Calculated properties

1. diamond cubic silicon (Fd-3m, #227), Sr_Si defect: r2SCAN with HSE06 band edges number of unpaired electrons (q = -2) 0.00
2. beryllium sulphide (BeS) (P6_3mc, #186), p-type carriers: r2SCAN+SOC thermopower S with 1e+18 carriers/cm³ at 900 K 725 μV K⁻¹, thermopower S with 1e+19 carriers/cm³ at 900 K 527 μV K⁻¹, thermopower S with 1e+20 carriers/cm³ at 900 K 332 μV K⁻¹, thermopower S with 1e+21 carriers/cm³ at 900 K 157 μV K⁻¹
3. BaAg2O4 (I41/a), holes: HSE06+SOC (remark: The holes are so heavy that they may hop rather than move in bands, which the calculation assumes) highest power factor normalised by the relaxation time at 300 K 15 ×10¹⁰ W/(m K² s), highest power factor normalised by the relaxation time at 600 K 17 ×10¹⁰ W/(m K² s), highest power factor normalised by the relaxation time at 900 K 18 ×10¹⁰ W/(m K² s)
4. RhBO3 (R-3c): DFT (r2SCAN) polaronic electron mass 2.2 m_e
5. Ba4N2BrCl (R-3m, #166): r2SCAN+rVV10 hull distance 4 meV per atom
6. Al2CuAgO4 (P-6m2, #187): GW (G0W0@r2SCAN) computed band gap 2.31 eV
7. hexagonal sodium antimonide (P6_3/mmc, #194): revTPSS volume per atom 29.7 Å^3/atom; vs expt.: volume = 29.48 Å³/atom (diffraction)
8. rhombohedral LAO, (Ca_La + Mg_Al) complex: hybrid DFT (HSE06) (remark: a level of Ca_La–Mg_Al may be missing) metastable (0/−) defect level above the top of the valence band 0.81 eV, metastable (0/−) defect level below the bottom of the conduction band 4.65 eV, metastable (−/2−) defect level above the top of the valence band 0.56 eV, metastable (−/2−) defect level below the bottom of the conduction band 4.91 eV